Calculated properties

According to r²SCAN+rVV10, Br₆CaTlTm (P3̄1c) has an atomic volume of 35.2 A^3/atom.

At the r2SCAN level, Ag₃Ba₂GaIn₄ (P4̄m2) shows an atomic volume of 26.8 A^3/atom.

According to r2SCAN, TiFeIrGa (F-43m) has an atomic volume of 13.3 A^3/atom.

At the r²SCAN+rVV10 level, Cs₄Pu₃S₈Sc (R3̄m) shows an atomic volume of 28.9 A^3/atom.

At the r2SCAN level, EuGe₇Ir₃ (R3̄c) shows an atomic volume of 17.1 A^3/atom.

At the r²SCAN+rVV10 level, Br₃NaTl₂ (Immm) shows an atomic volume of 32.4 A^3/atom.

At the r2SCAN level, ZrMnC (P-62m) shows an atomic volume of 12.3 A^3/atom.

At the r²SCAN+rVV10 level, C4H13GaN2 (P-1) shows an atomic volume of 8.7 A^3/atom. When it is measured, the volume is 9.65 Å³/atom (213 K, diffraction).

According to r2SCAN, Ba₃N₇P₃ (P2/c) has an atomic volume of 15.1 A^3/atom.

At the r²SCAN+rVV10 level, TlHgInCl4 (C2/m) shows an atomic volume of 37.3 A^3/atom.

According to r2SCAN, La₆MgRu₂ (C2/m) has an atomic volume of 29.6 A^3/atom.

At the r2SCAN level, CsCuH₂ (R3̄m) shows an atomic volume of 18.3 A^3/atom.

At the r2SCAN level, Ca₂O₆PtSc (P2₁/c) shows an atomic volume of 11.9 A^3/atom.

At the r²SCAN+rVV10 level, SnTe₂ (Ibam) shows an atomic volume of 39.3 A^3/atom.

According to r²SCAN+rVV10, Rb2NaInBi2 (Ibam) has an atomic volume of 37.8 A^3/atom.

According to r2SCAN, AuIn₇Sr₂ (P4̄m2) has an atomic volume of 27.8 A^3/atom.

According to r2SCAN, CeCoGe3 (I4mm) has an atomic volume of 18.1 A^3/atom. As measured, it has a volume of 18.34 Å³/atom (diffraction).

According to r²SCAN+U, F₁₅VZr₃ (R3̄c) has an atomic volume of 12.0 A^3/atom.

According to r2SCAN, CsF₆LaRb₂ (C2/m) has an atomic volume of 24.2 A^3/atom.

According to r2SCAN, Co₂MgSc₆ (Immm) has an atomic volume of 20.5 A^3/atom.

At the r2SCAN level, C₄Ta₃Zr (Pm3̄m) shows an atomic volume of 11.5 A^3/atom.

According to r2SCAN, HfZrPd2Cu2Ga2 (P-4m2) has an atomic volume of 15.6 A^3/atom.

At the r2SCAN level, Sn₂TaTi₃ (Cmmm) shows an atomic volume of 18.3 A^3/atom.

According to r2SCAN, NiPaS₅U₂ (Cmc2₁) has an atomic volume of 20.6 A^3/atom.

At the r²SCAN+U+rVV10 level, Cl₆MgTlV (C2/c) shows an atomic volume of 26.9 A^3/atom.

At the r²SCAN+U level, Cu2Ge3O8 (C2/m) shows an atomic volume of 10.3 A^3/atom.

At the r2SCAN level, MgO₁₀P₂Ti₂ (Fdd2) shows an atomic volume of 11.8 A^3/atom.

At the r2SCAN level, Fe₄Hf₃V (P4/mmm) shows an atomic volume of 15.0 A^3/atom.

According to r2SCAN, AlLa₅ (Cmmm) has an atomic volume of 32.9 A^3/atom.

At the r2SCAN level, Ga₂Mg₂Y (I4/mmm) shows an atomic volume of 21.1 A^3/atom.

According to r2SCAN, Ni₂Pd (I4/mmm) has an atomic volume of 12.1 A^3/atom.

At the r2SCAN level, MnMoTaW (F4̄3m) shows an atomic volume of 14.9 A^3/atom.